First-principles data

formula  symmetry  system  theory  remark  result  measured
ZrTiSn  P31m  neutral Ti vacancy, 27-atom cell, from the pure elements  GGA-PBEsol  -  formation energy 1.89 eV  -
FeNi3  #166  -  EAM (force field)  -  cell volume per atom 11.1 A^3/atom  FeNi3 (Pm-3m): volume 11.14 Å³/atom (diffraction)
InTi3O  #63  V_Ti[0] (15-fold site), vs. pure elements, 30 atoms/cell  GGA-PBEsol  -  formation energy 1.99 eV  -
SrNiO3  P63mc  (10-10) surface, 18.5 Å film  HSE  -  calculated VBM–CBM gap 3.16 eV  -
NpLi2Na2O5  #8  -  GGA-PBEsol  -  length of lattice vector a 10.06 angstrom; unit-cell edge length b 4.487 angstrom; length of lattice vector c 7.124 angstrom  -
Co4RuZr5  #123  -  PBEsol+DMFT  -  highest long-lived on-site d-electron moment in the paramagnetic (PM) phase 0.596 μ_B; instantaneous d-shell moment (maximum over sites) 1.537 μ_B; quasiparticle mass enhancement factor m*/mb 1.808  -
BaPdAs  P-6m2  (11-20) surface, 4.3 Å film  PBEsol+SOC  doubtful  mean density of states in a window of roughly ±0.2 eV centred on EF 1.022 states/eV per atom  -
(100)-oriented TaNa2RbSe4 surface  #121  thickness t = 15.1 Å  HSE  -  ⟨dNN⟩ 2.653 angstrom; extent of the slab's atomic coordinates along the surface normal 14.34 angstrom; minimum atomic pair distance r_min 2.364 angstrom  -
Fr2PtH4  I4/mmm  neutral H vacancy, 28-atom cell  DD-RSH-CAM  doubtful  calculated max. energy gap near EF 2.440 eV  -
In2GaTeSe2  Cm  sheet, 2 layers  r2SCAN+D3(BJ)  -  cleaving energy 0.28 J m-2  -
(10-11)-oriented Co6ScGe4Si2 surface  #191  thickness t = 11.2 Å  r²SCAN  -  γ_surf 1.85 J m-2  -
stannite SnZnCu2Se4  -  In_Cu, site fraction 1/10  HSE  -  calculated energy separation between the highest filled and lowest empty states 0.000 eV  -